Simulation summary

wurtzite indium nitride, C_N, x_C = 5.56% by GGA-PBE (remark: doubtful) → total magnetic moment per cell 0.260 Bohr magnetons, largest atomic spin magnetic moment 0.047 Bohr magnetons
lithium thioindate, thin (11-20)-oriented layer, thickness ≈ 8 Å, indices referred to the ordered cell, Te substituted for the outermost S by PBE+D4 → VBM depth below vacuum 5.79 eV
CdHgTe2 (space group R3m), (11-20) surface, 7.1 Å film by GGA-PBE → VBM depth below vacuum 5.12 eV
β-silicon nitride, C_N (site 1 of 2), substitution level 1/16 by GGA-PBEsol → total magnetic moment per cell 1 Bohr magnetons, largest atomic spin magnetic moment 0.373 Bohr magnetons
(010)-oriented lithium hafnate surface (space group C2/c, #15), 8.9 Å thick layer by GGA-PBE → calculated electronic band gap 3.30 eV
BiInSb2Te6 (space group Cm, #8), nanosheet, 2L by PBE+D3(BJ) → energy of cleavage 0.47 J/m^2
ordered Ta0.25Nb0.75P (space group Pm, #6) by GGA-PBE → unit-cell parameter a 6.384 Å, unit cell dimension b 3.337 Å, c 6.589 Å
GeSi4C4Sn (space group Cm, #8), Al_Si (site 1 of 4), substitution level 1/12 by optB86b-vdW (remark: doubtful: it includes the strain energy of another functional's geometry) → energy of substitution -0.62 eV
InGaSSe (space group R3m, #160), nanosheet, 2L by PBE+D3(BJ) → mean NN distance 2.508 Å, thickness between the outermost atoms 13.04 Å, average layer-to-layer distance 8.023 Å
(010)-oriented GeSi2N4 surface (space group P21/m, #11), 6.0 Å thick layer by GGA-PBE → mean NN distance 1.707 Å, slab thickness d between the centres of the outermost atoms 4.994 Å, separation of the closest pair of atoms 1.623 Å
ordered W0.5Mo0.5Si2, thin (100)-oriented layer, film thickness ca. 8 Å, Miller indices {001} in the underlying tetragonal lattice, As substitution at the outermost Si positions by WC → near-Fermi-level density of states (DOS, window half-width ≈ 0.2 eV) 0.742 states/eV per atom
NaLi3C2O6 (space group C2/m, #12) by GGA-PBE → density 1.966 g/cm³, mean NN distance 1.557 Å, unit-cell parameter a 9.675 Å, unit cell dimension b 4.892 Å, c 5.849 Å, lattice angle β of the conventional cell 91.30 deg
SnSi5C4Ge2 (space group P3m1, #156), Bi_Si (site 4 of 5), substitution level 1/15 by GGA-PBEsol (remark: doubtful) → c 17.34 Å
(001)-oriented PtCu4 surface (space group Immm, #71), 19.7 Å thick layer by GGA-PBE → WF 4.39 eV
TiMo6 (space group P-1, #2) by r²SCAN → unit-cell parameter a 2.751 Å, unit cell dimension b 4.439 Å, c 9.285 Å
(111)-oriented body-centered cubic niobium surface, 8.5 Å thick layer by GGA-PBE → WF 3.89 eV; vs expt.: work function 4.36 eV (bcc, single crystal, (111) face)
HfWN (space group P31m, #157), Hf_i^{0}, 27 atoms per supercell by rSCAN → near-Fermi-level density of states (DOS, window half-width ≈ 0.4 eV) 0.340 states/eV per atom
ZnGeSb2 (space group P-4m2), In substituting for Zn, 1 in 8 by GGA-PBE → unit-cell parameter a 4.376 Å, c 5.467 Å, mean dopant-site bond length (CN = 8) 3.086 Å, volumetric strain based on volume per atom 1.294 %
tetradymite-type Sb2SeTe2, nanosheet, 3L by PBE+D3(BJ) → mean NN distance 2.985 Å, thickness between the outermost atoms 26.65 Å, average layer-to-layer distance 9.804 Å
TaAs2 (space group C2/m) by GGA-PBEsol → cell volume per atom 17.7 Å3/atom
Sn2Si4C3Ge3 (space group P3m1, #156) by GGA-PBEsol → unit-cell parameter a 3.638 Å, c 18.27 Å
zincite (zinc oxide), (10-10) facet, 8.4 Å thick layer by GGA-PBEsol → conduction band minimum below the vacuum level 4.86 eV; vs expt.: electron affinity 4.6 eV ((10-10) face)
WMo3Se3S3Te2 (space group Pm) by optB88-vdW → electron effective mass 0.70 mₑ
Ge3Sn2SiN8 (space group Pm, #6) by LDA → cell volume per atom 12.8 Å3/atom